Calculated properties

r2SCAN+rVV10 run on cubic Fe3Ge (space group Fm-3m), -1.2% strain applied along the [111] axis finished: mean atomic volume = 11.7 Å3/atom [experimental value: unstrained Fe3Ge (P63/mmc): volume 12.21 Å³/atom (diffraction)]
rMS-RPBEl run on tetragonal CaIr2Ti2 (space group I4/mmm) finished: electronic density of states near the Fermi level (within about 0.2 eV) = 0.798 states/eV per atom
OFR2 run on tetragonal ordered AlP0.75As0.25 (space group P-4m2) finished: computed min. direct gap = 1.594 eV
r2SCAN+rVV10+SOC run on CaRh2TlGe (space group I4mm), at 5 GPa finished: mean atomic volume = 18.9 Å3/atom
r2SCAN+SOC run on Cs2K3NaH4F2 (space group C2), +1.5% biaxial strain in the (001) plane finished: energy difference ΔE with respect to the unstrained lattice = 0.964 meV/atom, direction-averaged in-plane stress σip (positive for tension) = 0.432 GPa
revTPSS run on tetragonal GeHfO4 (space group I-4m2) finished: computed band-gap energy = 2.96 eV
r2SCAN meta-GGA run on tetragonal NbPt4W3 (space group I4/mmm) finished: lowest zone-centre optic mode frequency (negative when imaginary) = 54.45 cm^-1
evGW@r2SCAN run on monoclinic Pt2Se5TeZr (space group Cm) finished: computed min. direct gap = 1.263 eV
PET-MAD-S 1.6 (machine-learned potential) run on cubic GeOs (space group P2_13) finished: mean atomic volume = 14.8 Å3/atom
r2SCAN meta-GGA run on Rb4GaBr5 (space group I4), on the lattice of K4GaBr5 finished: computed min. direct gap = 3.770 eV
HSE03 run on cubic AlAsO6Sr2 (space group Fm-3m) finished: computed min. direct gap = 2.983 eV
DD-PBE0 run on 6H-CSi (space group P6_3mc), under biaxial strain of +2.4% in the (0001) plane, other dimensions fixed finished: computed band-gap energy = 2.81 eV [experimental value: unstrained CSi (6H, P63mc): band gap 3.0 eV (UV-Vis-NIR transmission)]